First-principles data

[PBE+U] filled skutterudite CaFe₄Sb₁₂: cell volume per atom = 25 Å^3/atom
[PBE0] MgCu₂ in Fd3̄m: cell volume per atom = 15 Å^3/atom [observed: volume 14.42 Å³/atom (diffraction)]
[MACE-MPA-0 (a learned potential that was trained on PBE), at its own relaxed structure and not DFT's] AlB2-type LuB₂: cell volume per atom = 11 Å^3/atom [observed: volume 11.26 Å³/atom (diffraction)]
[BEEF-vdW] CuNb3O8 in P21/c: cell volume per atom = 12 Å^3/atom [observed: volume 11.67 Å³/atom (diffraction)]
[rev-vdW-DF2] MnPt in P4/mmm: cell volume per atom = 14 Å^3/atom [observed: volume 13.79 Å³/atom (diffraction)]
[vdW-DF3-opt2] TiAu₂ in I4/mmm: cell volume per atom = 17 Å^3/atom [observed: volume 16.74 Å³/atom (diffraction)]
[AFQMC] rock-salt KBr in Fm3̄m, geometry: r2SCAN-rVV10 (remark: in a supercell of 8 atoms, carried to the infinite crystal by the RPA): cell volume per atom = 35 Å^3/atom [observed: volume 35.94 Å³/atom (diffraction)]
[B3LYP] Na2W2O7 in Cmce: cell volume per atom = 15 Å^3/atom [observed: volume 14.36 Å³/atom (diffraction)]